DFT results

Crystal	Space group	Case	Theory	Remark	Result	experiment
In2GaAlO6	#187	+1.5% shear deformation between [0001] and [11-20]	PW91	-	mean electron effective mass 0.21 m_e	-
AlInN2	R3m	+2% biaxial strain in the (0001) plane	DFT-PBEsol	-	volume 13.3 Å³/atom	-
SrCaZr2O6	I-42m	-2% uniaxial strain along [001]	rigid-ion Morse (force field)	-	energy relative to the unstrained cell 7.754 meV/atom; uniaxial stress, positive in tension -9.396 GPa	-
CuAu3	#221	-	DFT-PBEsol	-	lowest optical phonon at the zone centre (negative if imaginary) 87.23 cm⁻¹	-
ordered AlSe0.75S0.25	#156	-	PET-OMAD-S+D3(BJ) (machine-learned potential)	without LO-TO splitting	highest zone-center phonon frequency 473 cm-1	-
MnAg	#221	-	DFT (LDA)	not the ground state	density of states within about 0.2 eV of the Fermi level 0.907 states/eV per atom; mean Fermi velocity 3.984 10⁵ m/s; spin polarisation near the Fermi level -60.34 %; largest spin moment on one atom 3.619 μB	-
BaPbZr2O6	#123	under uniaxial strain of -1.5% in the [110] direction	DFT-PBEsol	-	mean transverse strain 0.436 %	-
CrTiCN	#8	-1.5% isotropic strain within the (001) plane	DFT-PBEsol	-	lattice constant a 4.986 Å; lattice constant b 2.947 Å; lattice constant c 5.074 Å; density 5.949 g/cm³; mean distance to the nearest neighbour 2.035 Å; shortest distance from N to its first shell of neighbours 2.066 Å	-
GeSb2Te4	-	sheet, +1.5% biaxial strain in its plane	DFT-PBE	doubtful: the gap is so narrow that the bands may be inverted	hole mass (harmonic mean over directions) 0.258 m_e	-
PbSn4Se5	#139	-	vdW-DF	-	computed band gap 0.20 eV	-
Ti2MoFe	#10	under uniaxial strain of -1% in the [001] direction	MACE-MPA-0 (machine-learned potential)	-	energy relative to the unstrained cell 0.648 meV/atom; uniaxial stress, positive in tension -1.422 GPa	-
AgAsSe2	#123	-	PET-OMat-S (machine-learned potential)	-	volume 21.4 Å³/atom	AgAsSe2 (R-3m): volume = 22.54 Å³/atom (diffraction)
B2 GdRh	-	at 4 GPa	DFT (r2SCAN)	doubtful	density of states within about 0.2 eV of the Fermi level 0.449 states/eV per atom; mean Fermi velocity 4.727 10⁵ m/s	-
Ge4S2SeTe	#8	-	RPBE	doubtful: it includes the strain energy of another functional's geometry	energy relative to the Pm order with 22% unlike pairs -2.576 meV/atom	-
Cu2TlTe2	#139	-	DFT-PBE	-	volume 25.5 Å³/atom	-
hexagonal HfB2	-	under uniaxial strain of +3% in the [0001] direction	DFT-PBE	-	lowest optical phonon at the zone centre (negative if imaginary) 416.1 cm⁻¹	-
AuCuAl4	#66	under uniaxial strain of +1.2% in the [100] direction	DFT-PBE	-	computed band gap 0.00 eV	-
ordered Rb0.5Li0.5F	#15	under uniaxial strain of +2.4% in the [100] direction	DFT-PBEsol	-	volume 15.7 Å³/atom	unstrained Rb0.5Li0.5F (C2/c): volume = 15.92 Å³/atom (diffraction)
B6N5P	#8	-	SCAN	doubtful: it includes the strain energy of another functional's geometry	formation energy -0.88 eV/atom	-
Ba2Hf2N3H3	P-4m2	-	PET-MAD-S 1.6 (machine-learned potential)	-	formation energy -1.11 eV/atom	-
3R-AgInO2	-	-	optB88-vdW	-	shear modulus (Hill average) 21.73 GPa; Young's modulus (Hill average) 61.22 GPa; elastic constant C11 161.3 GPa; elastic constant C12 68.40 GPa; elastic constant C13 71.87 GPa	-
Pb3SnO4	Imma	-	SevenNet-l3i5 (machine-learned potential)	doubtful: it includes the strain energy of another functional's geometry	formation energy -1.17 eV/atom	-
Sn2S3Se	P3m1	-	PBE+D3(BJ)	-	computed smallest direct gap 1.061 eV	-
TiVO4	I-4m2	-	PET-OMat-S (machine-learned potential)	-	volume 11.6 Å³/atom	-
ordered Hf0.25Ti0.75O2	#3	-	GFN1-xTB (tight binding)	-	volume 9.7 Å³/atom	-
GeSi5C6	#156	fixed SnSi5C6 cell	DFT-PBE	-	mean electron effective mass 0.31 m_e	-
BaPbTi2O6	#123	-	DFT (r2SCAN)	doubtful	mean electron effective mass 0.69 m_e	-
cinnabar-type HgTe	-	at 2 GPa	MACE-MPA-0 (machine-learned potential)	-	lowest optical phonon at the zone centre (negative if imaginary) 26.08 cm⁻¹	-
CoNiSi2	#25	+3% shear deformation between [001] and [010]	DFT (r2SCAN)	-	net magnetic moment 0.12 μB/atom	-
BiSbSTe2	Pm	+0.75% biaxial strain in the (001) plane	B3LYP	-	computed band gap 0.97 eV	-
SrCdZnAs2	#156	+3% (0001) biaxial strain, out-of-plane dimension fixed	hybrid DFT (HSE06)	-	computed band gap 0.62 eV	-
In5AlN4As2	#8	-	PET-OMAD-S (machine-learned potential)	-	elastic Debye temperature 323.7 K	-